{"compound": "trigonal F6K2Rh", "space_group": "P-3m1", "method": "DFT (r2SCAN)", "theoretical band gap [eV]": 0.31}
{"compound": "trigonal F3Lu", "space_group": "P-3m1", "method": "HSE06@PBE", "theoretical direct gap Eg,dir [eV]": 10.12}
{"compound": "monoclinic ordered WSe1.75Te0.25", "space_group": "Pm", "system": "bismuth at the tungsten position (Bi_{W}) (site 3 of 4), doped with 25% bismuth", "method": "revPBE", "theoretical highest occupied to lowest unoccupied eigenvalue gap [eV]": 0.000}
{"compound": "orthorhombic ordered WGe0.25Si1.75", "space_group": "Amm2", "system": "neutral silicon vacancy (V_{Si}) (site 5 of 5), periodic cell with 24 atoms", "method": "DFT (r2SCAN)", "density of states N(E) averaged over approximately EF ± 0.4 eV [states/eV per atom]": 0.301}
{"compound": "NiCo2Si6", "space_group": "P-3m1", "system": "neutral Si-on-Co antisite, 36-atom cell, from the pure elements", "method": "DFT (PBEsol)", "formation energy E_f [eV]": 3.13}
{"compound": "monoclinic Ag2Ni5", "space_group": "C2/m", "system": "(100) slab, film thickness 5.1 Å", "method": "DFT (PBE)", "theoretical band gap [eV]": 0.00}
{"compound": "HfPtS4", "space_group": "P2/m", "system": "sheet, 2 layers", "method": "DFT (LDA)", "remark": "doubtful: the cells may differ in a second way, such as a distortion that only some of them made, so their differences needn't come from the stated change", "ionisation energy [eV]": 6.30}
{"compound": "TaNbCoAl", "space_group": "F-43m", "system": "W substituting for Nb, 1 in 8", "method": "DFT (PBEsol)", "density of states N(E) averaged over approximately EF ± 0.4 eV [states/eV per atom]": 1.208, "spin polarization near the Fermi level [%]": -17.84, "maximum local spin moment [Bohr magnetons]": 0.668}
{"compound": "L12 HfRh3", "system": "(111) slab, film thickness 9.1 Å", "method": "DFT (r2SCAN)", "density of states N(E) averaged over approximately EF ± 0.2 eV [states/eV per atom]": 0.940}
{"compound": "monoclinic ordered Hf0.25Zr0.25Ti0.5SiGe", "space_group": "P2", "method": "DFT (PBE)", "density of states N(E) averaged over approximately EF ± 0.4 eV [states/eV per atom]": 0.356}
{"compound": "monoclinic O4SnZr", "space_group": "P21/c", "method": "DFT (LDA)", "bulk elastic modulus [GPa]": 237}
{"compound": "stibioclaudetite (AsO3Sb)", "method": "PBE+D3(BJ)", "remark": "doubtful", "unit-cell parameter b [Å]": 12.95, "experiment": "a = 4.58, b = 13.16 Å (X-ray diffraction, on the paper's own axes)"}
{"compound": "InGaS2", "space_group": "P63mc", "system": "sheet, 2 layers", "method": "rVV10", "electron effective mass m* [m_0]": 0.20}
{"compound": "TaNb", "space_group": "Pm-3m", "method": "DFT (PBEsol)", "remark": "without LO-TO splitting", "top zone-centre optical mode [cm-1]": 196}
{"compound": "tetragonal KLaO6SnZr", "space_group": "I4/mmm", "method": "SevenNet-0 (machine-learned potential)", "bulk elastic modulus [GPa]": 152}
{"compound": "trigonal Se2V", "space_group": "P-3m1", "system": "atomically thin sheet, 4 monolayers", "method": "DFT (PBE)", "remark": "not the ground state", "density of states N(E) averaged over approximately EF ± 0.2 eV [states/eV per atom]": 0.511, "spin polarization near the Fermi level [%]": -4.64, "maximum local spin moment [Bohr magnetons]": 0.814}
{"compound": "SiGe3", "space_group": "P-6m2", "system": "neutral Ge vacancy (site 3 of 3), 32-atom cell, Si-rich", "method": "SevenNet-l3i5 (machine-learned potential)", "formation energy E_f [eV]": 1.38}
{"compound": "hexagonal NiPdSi", "space_group": "P-62m", "system": "(10-10) slab, film thickness 21.3 Å", "method": "CHGNet 0.3.0 (machine-learned potential)", "γ_surf [J/m2]": 1.01}
{"compound": "YB4", "space_group": "P4/mbm", "system": "(100) surface, 14.0 Å film", "method": "DFT (r2SCAN)", "theoretical band gap [eV]": 0.00, "experiment": "bulk YB4 (tetragonal, P4/mbm): band gap 0 eV (a metal, no gap)"}
{"compound": "Ta2O5", "space_group": "Pmmn", "system": "(010) surface, 19.5 Å film", "method": "HSE06@PBE", "theoretical direct gap Eg,dir [eV]": 3.925, "experiment": "bulk Ta2O5 (Amm2): band gap 4.0 eV (powder, diffuse reflectance)"}
{"compound": "theta-Al2O3", "system": "(100) slab, film thickness 5.8 Å", "method": "WC", "ionisation energy [eV]": 7.14}
{"compound": "cubic Mo", "space_group": "Im-3m", "system": "(110) slab, film thickness 15.7 Å", "method": "WC", "remark": "doubtful: it includes the strain energy of another functional's geometry", "γ_surf [J/m2]": 3.16, "experiment": "Mo (Im-3m): mean surface energy 1.96 J/m² (solid-vapor, at the melting point)"}
{"compound": "TaWMo3P5", "space_group": "P3m1", "system": "C substituting for P (site 4 of 5), 1 in 20", "method": "LAK", "remark": "doubtful: it includes the strain energy of another functional's geometry", "substitution energy [eV]": 1.89}
{"compound": "tetragonal ordered Ba0.5Sr0.25Ca0.25ZrO3", "space_group": "I4/mmm", "method": "DFT (PBE)", "remark": "doubtful: the cell and its end members may not have kept one structure", "BaSrZr2O6–BaCaZr2O6 mixing energy (P4/mmm endmembers as reference) [meV/atom]": 0.375}